{"formula": "titanium", "sg": "P6/mmm", "case": "at 4 GPa", "measured": "Ti (P63/mmc) at ambient pressure: volume 17.66 Å³/atom (diffraction)", "xc": "GFN1-xTB (tight binding)", "cell volume per atom [Å³/atom]": 17.8}
{"formula": "C2FeLiO6", "sg": "R32", "xc": "PBE+D2", "remark": "doubtful", "conduction-band effective mass [m0]": 6.28}